Computed values

With PBEsol, we obtain for La3Y6In9Bi2Te16 in P1 (close pair) (remark: doubtful: the reference from which the result counts may be unsound) a defect pairing energy (negative when pairing is favourable) of 0.177 eV.
With r²SCAN, we obtain for a neutral Sb vacancy (site 1 of 4) in InGa4AlSb6 in Cm (36-atom cell, from the pure elements) (remark: doubtful) a ΔE_f of 2.72 eV.
Calculations on CaAg2SnGe in Cmcm with PET-OMat-S (machine-learned potential) yield an incompressibility of 55 GPa.
With r²SCAN, we obtain for the (100) surface of Mg2AgAlSe4 in I-42m (14.9 Å film) a surface energy of 0.77 J m-2.
With BLYP, we obtain for Pt5GeP in P4/mmm a calculated band gap of 0.00 eV.
With HISS, we obtain for a S-for-O substitution in ReOCl4 in I4 (1 in 5) a calculated largest energy gap near the Fermi level of 2.279 eV, a calculated HOMO-LUMO gap of 2.279 eV, a M_tot per cell of 5 μB and a largest local spin magnetic moment μ_spin of 0.714 μB.
With MACE-MPA-0 (machine-learned potential), we obtain for Y3Ag3Si2Ge in P-62m a shear modulus (VRH average) of 53.86 GPa, a Young's modulus (Voigt–Reuss–Hill average) of 133.8 GPa, an elastic tensor component C11 of 146.6 GPa, an elastic tensor component C12 of 42.24 GPa, an elastic tensor component C13 of 63.26 GPa and an elastic tensor component C33 of 151.4 GPa.
With r2SCAN+rVV10, we obtain for a Zr-for-Sc substitution in LaScNi4 in F-43m (1 in 4) a substitutional energy of 0.56 eV.
With MACE-MPA-0 (machine-learned potential), we obtain for Fe2Pd8Al in C2/m (remark: without LO-TO splitting) a top zone-centre optical mode of 224 cm⁻¹.
Calculations on a (010) slab of NbPd2 in Immm (9.8 Å film) with HSE06 yield a vacuum work function of 4.26 eV.
Calculations on a (110) slab of Y2Sc3 in I4/mmm (4.8 Å film) with r²SCAN yield a density of states within about 0.2 eV of the Fermi energy of 2.936 states/eV per atom.
Calculations on a neutral P vacancy in VPO4F in C2/c (28-atom cell) with r²SCAN yield an average outward displacement of the defect's nearest neighbors of 0.163 Å and a maximum atomic displacement in the host lattice of 0.246 Å.
Calculations on a Zn-for-Fe substitution in Heusler FeCo2Ge (1 in 8) with TM yield a density of states within about 0.4 eV of the Fermi energy of 0.539 states/eV per atom, a spin polarisation in the vicinity of the Fermi level of -35.25 %, a M_tot per cell of 41.91 μB and a largest local spin magnetic moment μ_spin of 2.925 μB.
Calculations on a neutral S vacancy (next to 3 Sn) in HfSn3S6Se2 in C2/m (24-atom cell, from the pure elements) with r2SCAN+SOC (remark: doubtful: it includes the strain energy of another functional's geometry) yield a ΔE_f of 1.70 eV.
With PBEsol, we obtain for the (11-20) surface of La3Bi2S in P-3m1 (6.7 Å film) a surface energy of 0.95 J m-2.
With r²SCAN, we obtain for BaO4 in C2/c a calculated band gap of 0.00 eV.
With r2SCAN+SOC, we obtain for a neutral Sc-on-Ir antisite in Sc5Ir3 in P63/mcm (32-atom cell) a density of states within about 0.4 eV of the Fermi energy of 0.823 states/eV per atom.
Calculations on SbAs3Se8 in Cm with r2SCAN+D3(BJ) yield a ΔE_f of -0.11 eV/atom.
Calculations on the (110) surface of Pb3SnSe3Te in P4mm (9.4 Å film) with r²SCAN yield an EA of 3.71 eV.
Measurements on CsPbI3 (Pnma) find a formation enthalpy of -538.9 kJ/mol (solution calorimetry in DMSO). Calculations on CsPbI3 in Cmcm with BEEF-vdW yield a ΔE_f of -1.27 eV/atom.
As measured, Ga2Te5 (I4/m) has a smallest direct gap of 1.36 eV (film, optical absorption corrected for scattering). With DD-r2SCANH, we obtain for a Pb-for-Te substitution (4-fold site) in Ga2Te5 in I4/m (1 in 20) a calculated largest energy gap near the Fermi level of 1.497 eV and a calculated HOMO-LUMO gap of 1.497 eV.
Calculations on a neutral Al vacancy (site 1 of 3) in In2Ga2Al3N7 in R3m (42-atom cell) with r2SCAN+rVV10 yield a M_tot per cell of 3 μB and a largest local spin magnetic moment μ_spin of 0.603 μB.
Calculations on Ga substituting for B (9-fold site) in ZrNbB2 in C2 (1 in 14) with MS-PBEl yield a density of states within about 0.4 eV of the Fermi energy of 0.395 states/eV per atom.
With SevenNet-0 (machine-learned potential), we obtain for a Pd-for-Ag substitution (site 6 of 6) in Ag2Cu in P3m1 (1 in 24) a substitutional energy of -0.40 eV.